the Bethe-Salpeter equation (on r2SCAN's bands) gives CsTaO2F2 (P-62m) a BSE-calculated electron–hole binding energy of the lowest-lying spin-singlet exciton of 1.406 eV, a splitting between the lowest singlet and the first non-dark singlet of 21 meV and an exciton singlet–triplet splitting of 79.0 meV.
HSE06 predicts that CsAsO2 (Pbcm) has a calculated minimum direct energy gap of 5.11 eV.
G0W0 from r2SCAN predicts that K4B5N5F4 (Pc) has a smallest direct bandgap in single-shot GW (G₀W₀) with spin–orbit effects of 7.12 eV and a calculated energy difference between the lowest direct and fundamental quasiparticle gaps (G₀W₀ including spin–orbit coupling) of 0.02 eV.
r2SCAN predicts that K2Pt3O4 (R-3m) (remark: without LO-TO splitting) has a highest optical phonon frequency at Γ of 601 cm⁻¹.
r2SCAN predicts that CsIn(OH)4 (C2) has a formation energy per atom of -1.37 eV per atom.
r2SCAN gives Li2MgPd (Fm-3m) a spectral width of the hyperbolic region of 0.00 eV, a C* (CIE L*C*h) of 13, a lightness in CIE L*a*b* colour space of 90, a colour coordinate a* of 3, a b* (yellowness/blueness) of 12 and a minimum plasma energy over polarizations of 6.78 eV.
RPBE gives Tc2AlSi2 (I4/mmm) (compare: mixture) a RPBE equilibrium volume of 13.64 Å3/atom, a formation energy computed using the RPBE functional of -0.561 eV per atom and a maximum atomic moment m_max at the RPBE level of 0.00 μ_B.
r2SCAN gives dolomite-type barium titanium borate a maximum zone-center phonon frequency without the nonanalytic correction of 1233 cm⁻¹, a frequency of the most intense Raman mode in the 120–400 cm⁻¹ range of 376 cm⁻¹, a Raman scattering efficiency of the strongest peak in the 120–400 cm⁻¹ range of 200.0 10⁻⁹ per cm and steradian, a total Raman scattering efficiency in the 120–400 cm⁻¹ range (excluding LO modes) of 391.0 10⁻⁹ per cm and steradian and an integrated intensity of the dominant Raman line in the 120 to 400 cm⁻¹ window normalised to the sum over all lines above 50 cm⁻¹ (LO lines excluded) of 27 %.
r2SCAN predicts that Ho2CrO6 (I41/acd) has a cell volume per atom of 12.3 Å3/atom.
r2SCAN gives Ba3Bi2ZrO9 (P3c1) a formation energy per atom of -2.51 eV per atom.
a learned potential, on a structure that the potential relaxed and DFT didn't predicts that KBa2Ge2 (P4/mbm) has a volume after relaxation with a machine-learning interatomic potential instead of DFT of 36.14 Å3/atom, a MLIP formation energy (MLIP-relaxed structure, no DFT relaxation) of -0.389 eV per atom and a ΔE_MLIP vs. competing phases (MLIP-relaxed, not DFT-relaxed) of 156 meV per atom.
HSE06 gives barium zinc tungstate (Ba2ZnWO6) (Fm-3m) a cell volume per atom of 13.4 Å3/atom. Measurements on it find a volume of 13.37 Å³/atom (diffraction).
r2SCAN predicts that ScHf3BN3 (Pm-3m) has a formation energy per atom of -1.77 eV per atom.
r2SCAN predicts that K2NbO3(OH) (P21) has a cell volume per atom of 13.5 Å3/atom.
r2SCAN predicts that Sr2Pt2In (C2/c) has a magnetic moment of 0.00 μB/atom.
r2SCAN+D4 predicts that CuSiSe2Cl (Pmn21) has a formation energy per atom of -0.64 eV per atom.